1. orthorhombic BaYGe2 (barium yttrium germanide) (space group Cmcm, no. 63), compare: mixture: BEEF-vdW BEEF-vdW formation energy -0.692 eV/atom, standard deviation σ_BEEF of the formation energy E_f 0.112 eV/atom, ensemble uncertainty of the reaction energy for formation from the competing phases 22 meV per atom, share of ensemble functionals that energetically favor it over the mixture of competing phases 1 %
2. cubic ZrAuTl intermetallic (space group F-43m, no. 216): r2SCAN G 47 GPa, Young's modulus 123 GPa
3. tetragonal TiTa2AgZnSn2Ge (space group P4, no. 75): r2SCAN (remark: the magnetic order is undecided) total magnetic moment per atom 0.0 μB per atom
4. Pt2InGe (space group Pmmn): r2SCAN+rVV10 ρ_calc 13.10 g/cm³, cohesive energy 5.30 eV/atom, total DOS at the Fermi energy 0.331 per eV per atom
5. α-calcium chromite: r2SCAN+U maximum on-site magnetic moment 2.43 μB, magnetization 0.00 T, energy gain of the FM state over the most stable alternative spin configuration -42 meV per magnetic atom; vs experiment: CaCr2O4 (Pnma): ordered moment = 2.88 μB (for Cr, 1.5 K, neutron powder diffraction)
6. tetragonal Fe13Zr2O20 (iron zirconium oxide) (space group I-4, no. 82): r2SCAN bulk elastic modulus 182 GPa
7. CrB (space group Cmcm): r2SCAN G 239 GPa, Young's modulus 560 GPa
8. tetragonal Cu5AgP2 (copper silver phosphide) (space group P-4, no. 81): r2SCAN+rVV10 ρ_calc 7.68 g/cm³, energy relative to competing phases 68 meV per atom, cohesive energy 3.89 eV/atom, total DOS at the Fermi energy 0.29 per eV per atom
9. triclinic ScGeBO5 (space group P-1, no. 2): r2SCAN total magnetic moment per atom 0.0 μB per atom
10. orthorhombic Rb2HgSn intermetallic (space group Cmcm, no. 63), (110) face: r2SCAN surface energy per unit area 0.2 J m⁻²
11. rhombohedral YHf3N3 (yttrium hafnium nitride) (space group R3m, no. 160): r2SCAN ρ_calc 11.25 g/cm³, energy relative to competing phases 34 meV per atom, cohesive energy 7.05 eV/atom, total DOS at the Fermi energy 0.35 per eV per atom
12. orthorhombic Nb5B3 (niobium boride) (space group Amm2, no. 38): r2SCAN ρ_calc 7.89 g/cm³, energy relative to competing phases 17 meV per atom, cohesive energy 6.99 eV/atom, total DOS at the Fermi energy 0.36 per eV per atom
13. monoclinic iron(II,III) oxide (space group C2/m, no. 12): r2SCAN+U V/N 11 Å3/atom; vs experiment: Fe3O4 (Fd-3m): volume = 10.56 Å³/atom (diffraction)
14. hexagonal Ti2VFe3 intermetallic (space group P63/mmc, no. 194): PBEsol V/N 12 Å3/atom
15. rhombohedral ordered In0.5Al0.5Bi (space group R-3m, no. 166): r2SCAN+rVV10 total magnetic moment per atom 0.0 μB per atom
16. monoclinic ScCo2Pt intermetallic (space group Pm, no. 6): r2SCAN formation enthalpy -0.6 eV/atom